Calculations on Zn2SSe (P3m1) (-1.2% biaxial strain in the (0001) plane) with MACE-MPA-0 (machine-learned potential) yield an E_strained − E_unstrained of 2.638 meV per atom and an average in-plane stress (tensile positive) of -1.633 GPa.
With PET-OMat-S (machine-learned potential), we obtain for orthorhombic Al6P5As (C222, no. 21) a volume per atom of 21.3 Å³/atom.
Calculations on orthorhombic BaSr2Ru3O9 (Cmmm, no. 65) (-3% biaxial strain in the (100) plane) with PBE yield a lattice parameter a of 5.786 Å, a b lattice parameter of 16.40 Å, a unit cell dimension c of 3.883 Å, a mass per unit volume of 6.850 g/cm^3, an avg. NN distance rNN of 2.112 Å and a minimum first-shell distance around Sr of 2.650 Å.
With r²SCAN, we obtain for Ni5CuSn6 (P-3m1) an enthalpy of formation of -0.17 eV/atom.
With PBE0, we obtain for wurtzite InSb a computed E_gap of 1.22 eV. Measurements on InSb (F-43m) find a band gap of 0.16 eV.
With PBEsol, we obtain for a nanosheet of TlGaS2 (+1% biaxial strain in its plane) an avg. NN distance rNN of 2.473 Å, a thickness excluding van der Waals radii of 4.943 Å, a minimum first-shell distance around S of 2.393 Å and a maximum first-shell bond length around sulfur of 2.554 Å.
With PBE, we obtain for cubic ordered Ba0.5Sr0.5TiO3 (Fm-3m, no. 225) (+3% biaxial strain in the (111) plane) a lattice parameter a of 8.099 Å, a mass per unit volume of 5.216 g/cm^3, an avg. NN distance rNN of 2.184 Å, a minimum first-shell distance around Ba of 2.821 Å, a maximum first-shell bond length around barium of 2.905 Å and a perpendicular strain ε⊥ along the (111) normal of -1.523 %.
Calculations on monoclinic K2FeS2O6 (C2/m, no. 12) with PBE+U yield a net spin moment of 0.00 μ_B/atom.
Calculations on 3C-SiC (-1.5% uniaxial strain along [001]) with GW (G0W0 from LDA) yield a computed Eg (direct) of 5.644 eV. Measurements on unstrained SiC (cubic, F-43m) find a smallest direct gap of 6.0 eV (300 K).
Calculations on O1-NiO2 (+1.5% biaxial strain in the (0001) plane) with PBE+D3(BJ) (remark: doubtful) yield an εs of 16.9.
With PBE+U, we obtain for monoclinic ordered Hf0.25Zr0.25Ti0.5O2 (Pm, no. 6) (-0.8% biaxial strain in the (001) plane) (remark: doubtful) a hole effective mass (harmonic mean over directions) of 2.801 m_e.
With MACE-MPA-0 (machine-learned potential), we obtain for Nb12Pt2AgAl (P2/m) an arithmetic mean of the Voigt and Reuss shear moduli of 77.26 GPa, an E_Hill of 201.4 GPa, a VRH Poisson's ratio of 0.304, a longitudinal acoustic velocity (polycrystalline average) of 5.334 km s⁻¹, a vt (polycrystal) of 2.832 km s⁻¹ and a θD from the mean sound velocity of 361.8 K.
Calculations on TiO2(B) (C2/m, no. 12) (+3% biaxial strain in the (001) plane) with LDA yield a lattice parameter a of 12.44 Å, a b lattice parameter of 3.816 Å, a unit cell dimension c of 6.362 Å, a mass per unit volume of 3.683 g/cm^3, an avg. NN distance rNN of 1.861 Å and a minimum first-shell distance around Ti of 1.757 Å. Experimentally, TiO2 (C2/m) has a = 12.197, b = 3.754, c = 6.535 Å (on the paper's own axes). Experimentally, unstrained TiO2 (TiO2(B), monoclinic, C2/m) has a density of 3.73 g/cm³.
Calculations on trigonal MoSeTe (P-3m1, no. 164) (-2.4% biaxial strain in the (0001) plane) with rev-vdW-DF2 yield a lattice parameter a of 3.336 Å, a unit cell dimension c of 13.72 Å, a mass per unit volume of 7.596 g/cm^3, an avg. NN distance rNN of 2.595 Å, a minimum first-shell distance around Se of 2.538 Å and a maximum first-shell bond length around selenium of 2.538 Å.
With LDA, we obtain for monoclinic ZrGeSi2O8 (P2/m, no. 10) a hole effective mass (harmonic mean over directions) of 1.601 m_e.
With rev-vdW-DF2, we obtain for monoclinic HfPdSe4 (P2/m, no. 10) (+3% biaxial strain in the (100) plane) (remark: doubtful) a D(E) averaged from about 0.2 eV below to about 0.2 eV above EF of 0.267 states/eV per atom.
Calculations on trigonal TaMoS2Se2 (P3m1, no. 156) with PBE+D3(BJ) yield a lattice parameter a of 3.290 Å, a unit cell dimension c of 24.66 Å, a mass per unit volume of 7.169 g/cm^3 and an avg. NN distance rNN of 2.476 Å.
With PET-OMat-S (machine-learned potential), we obtain for trigonal ordered Si1.5Ge0.5C (P3m1, no. 156) a volume per atom of 13.2 Å³/atom.
Calculations on Nb2SiC (P4/mmm) (-1% biaxial strain in the (001) plane) with PBE+SOC yield a D(E) averaged from about 0.2 eV below to about 0.2 eV above EF of 0.519 states/eV per atom and an avg. Fermi velocity vF of 5.719 10⁵ m/s.
With r²SCAN, we obtain for NaLaTi2O6 (Fm-3m) (at 1.5 GPa) a lattice parameter a of 7.730 Å, a mass per unit volume of 5.084 g/cm^3, an avg. NN distance rNN of 2.093 Å, a minimum first-shell distance around O of 1.933 Å, a maximum first-shell bond length around oxygen of 1.933 Å and a volumetric change of -0.743 %.
With LDA, we obtain for NbReSe4 (P-6m2) a D(E) averaged from about 0.2 eV below to about 0.2 eV above EF of 0.797 states/eV per atom.
With PBE, we obtain for Hf2ZrTaO8 (Pmm2) (+0.5% biaxial strain in the (001) plane) a volume per atom of 11.3 Å³/atom.
Calculations on Fe4AsP (P21/m) (no spin) with PBE yield a volume per atom of 11.6 Å³/atom.
With LDA, we obtain for TlRbAu2O4 (Amm2) (remark: doubtful: it relaxed to a cell whose proportions differ from the given one's by over 8%) a volume per atom of 18.1 Å³/atom.
Calculations on hexagonal HfSTe (P6_3mc, no. 186) with PBE+D3(BJ) (remark: doubtful) yield a D(E) averaged from about 0.2 eV below to about 0.2 eV above EF of 0.281 states/eV per atom.
Calculations on cubic Co4TiAl3 (Im-3m, no. 229) (on the lattice of Co4Al3Fe) with PW91 yield a net spin moment of 0.00 μ_B/atom.
Calculations on tetragonal Y2NiTiO6 (P4/mmm, no. 123) with PBEsol (remark: not the ground state) yield a D(E) averaged from about 0.2 eV below to about 0.2 eV above EF of 0.188 states/eV per atom and a spin polarisation near the Fermi level of 5.43 %.
Calculations on hexagonal In2SbCl (P-6m2, no. 187) with PET-MAD-S 1.6 (machine-learned potential) (remark: doubtful: it includes the strain energy of another functional's geometry) yield an enthalpy of formation of -0.30 eV/atom.
Calculations on hexagonal AgCuN (P-6m2, no. 187) with LDA yield a softest optical mode frequency at q = 0 (negative if unstable) of 101.9 cm^-1.
Calculations on tetragonal Cd3S2Te (I-4m2, no. 119) with Stillinger-Weber (force field) yield an arithmetic mean of the Voigt and Reuss shear moduli of 30.23 GPa, an E_Hill of 76.25 GPa, a single-crystal elastic constant C11 of 90.27 GPa, a single-crystal elastic constant C12 of 28.32 GPa, a single-crystal elastic constant C13 of 38.29 GPa and a single-crystal elastic constant C33 of 88.85 GPa.
Calculations on monoclinic Y3In2Al3N8 (Cm, no. 8) (-0.8% biaxial strain in the (001) plane) with PBEsol yield a computed Eg (direct) of 1.310 eV.
With rSCAN, we obtain for TaWCo6 (P4/mmm) (+1.6% biaxial strain in the (001) plane) a D(E) averaged from about 0.2 eV below to about 0.2 eV above EF of 0.866 states/eV per atom.